Simulation summary

Experiment gives Mo0.5W0.5Se2 (monolayer, P63/mmc) an optical gap of 1.57 eV (monolayer, 300 K, photoluminescence). With PBE0, we obtain for hexagonal WMoSe4 [#187] a computed largest spacing between adjacent energy levels near the Fermi level of 1.996 eV and a computed gap between the highest occupied and lowest unoccupied levels of 1.996 eV.